First-principles data

At the DFT-PBEsol level, the neutral point defect Sb_Pd (next to 2 Mg, 7 Pd and 3 Sb) in MgPd4Sb in No. 12 (36-atom supercell, elemental reference states) shows a ΔE_f of 0.50 eV.
According to DFT-HSE06, TiTa4W5 in No. 123 has a calculated VBM–CBM gap of 0.00 eV.
According to DFT-PBEsol, CaCu9Cd2(100) in No. 127 (film 4.1 angstroms in thickness) has an electron work function of 4.46 eV.
At the DFT (LDA) level, TiMo3(100) in No. 65 (film 9.4 angstroms in thickness) shows an electron work function of 4.09 eV.
According to MS-PBEl, CsRhSe2 in R3m (remark: doubtful: it includes the strain energy of another functional's geometry) has a formation enthalpy of -0.66 eV/atom.
At the DFT-PBEsol level, K2IrCl2Br4(001) in No. 12 (film 11.7 angstroms in thickness) shows an electron work function of 5.80 eV.
At the TM level, TaNi in No. 129 (remark: doubtful: it includes the strain energy of another functional's geometry) shows a formation enthalpy of -0.23 eV/atom.
At the r²SCAN+D4 level, a two-dimensional structure of MgBi2F12 in No. 2 (2 ML) shows a valence band maximum below the vacuum level of 11.08 eV.
At the DFT-r2SCAN level, the point defect Ge_Sn (site 2 of 2) in NbPd12Sn3 in No. 123 (sublattice concentration 1/6) shows a substitutional energy of 0.66 eV.
According to DFT-PBEsol, the neutral point defect V_Ge in Si2GeSn in No. 44 (supercell of 32 atoms) has a DOS within ~0.4 eV of E_F of 0.209 states/eV per atom.
At the DFT-HSE06 level, BaTiO3(001) in No. 11 (film 6.3 angstroms in thickness) shows a calculated VBM–CBM gap of 5.14 eV. Experiment gives bulk BaTiO3 (perovskite, P4mm) a band gap of 3.3 eV (approximate).
According to DFT-r2SCAN, BaSrNiSbO6 in No. 216 has a DOS within ~0.4 eV of E_F of 0.167 states/eV per atom, a VRH shear modulus G of 97.80 GPa, a Young's modulus (Voigt–Reuss–Hill average) of 243.7 GPa, a Voigt-Reuss-Hill Poisson ratio ν_VRH of 0.246, a speed of sound (longitudinal, polycrystalline) of 6.593 km/s and a transverse acoustic velocity v_T in polycrystalline form of 3.827 km/s.
According to r²SCAN+rVV10, CoSe in No. 166 has a formation enthalpy of -0.11 eV/atom. Measurements on CoSe (P63/mmc) find a formation enthalpy of -14.6 kcal/mol (298 K).
According to HISS, the point defect In_Sn (site 1 of 2) in ZrSn3Se8 in No. 10 (sublattice concentration 1/9) has a DOS within ~0.4 eV of E_F of 0.374 states/eV per atom.
According to GW (G0W0@r²SCAN), a sheet of LiInI4O12 in P-1 (1 layer) has a calculated smallest direct gap of 6.095 eV. In the lab, bulk LiInI4O12 (P-1) shows a band gap of 4.27 eV (optical diffuse reflectance).
According to ωB97X, the point defect Re_Ge in thortveitite-type Sc2Ge2O7 (sublattice concentration 1/6) has a calculated energy separation between the highest filled and lowest empty states of 7.343 eV, a total spin moment m_s of the cell of 1 μ_B and a maximum local spin moment of 0.873 μ_B.
According to HISS, the point defect Bi_Te in Pt2Se3Te in No. 10 (sublattice concentration 1/4) has a DOS within ~0.4 eV of E_F of 0.126 states/eV per atom.
According to optPBE-vdW, the point defect W_Hf in HfCo4Ga3 in No. 123 (sublattice concentration 1/4) (remark: doubtful: it includes the strain energy of another functional's geometry) has a substitutional energy of 1.41 eV.
According to DFT-r2SCAN, the point defect Al_Cd (next to 4 Te) in Cd4ZnSeTe4 in No. 119 (sublattice concentration 1/20) has an a of 4.506 Å, a c-axis lattice parameter of 32.04 Å, an average bond length at the dopant site (4 nearest neighbors) of 2.657 Å and a relative change in volume per atom of 0.021 %.
At the DFT-r2SCAN level, the point defect Sn_Bi (site 2 of 2) in MgFeBi2O6 in No. 146 (sublattice concentration 1/8) shows a DOS within ~0.4 eV of E_F of 0.046 states/eV per atom, a spin polarization ratio near the Fermi energy of 79.52 %, a total spin moment m_s of the cell of 17 μ_B and a maximum local spin moment of 4.003 μ_B.
At the SCAN+rVV10 level, the point defect Au_Cu in MgPdCuO4 in No. 74 (sublattice concentration 1/4) (remark: doubtful: the moment doesn't fit the electron count, so bands are partly filled on this k-mesh) shows a total spin moment m_s of the cell of 2.516 μ_B and a maximum local spin moment of 0.673 μ_B.
At the HSE12 level, a (110) slab of La3RhAu (thickness t ≈ 12 Å (ordered-cell indices), Lu substitution at the outermost La sites) shows an electron work function of 3.04 eV.
At the MACE-MPA-0 (machine-learned potential) level, a neutral O vacancy (site 1 of 2) in monoclinic BaCO3 in P21/m (40-atom cell, from the pure elements) shows a ΔE_f of 5.08 eV.
According to WC, the point defect Nb_Cu in stannite Cu2CdSnSe4 in No. 121 (sublattice concentration 1/8) (remark: doubtful: the moment doesn't fit the electron count, so bands are partly filled on this k-mesh) has a calculated energy separation between the highest filled and lowest empty states of 0.000 eV.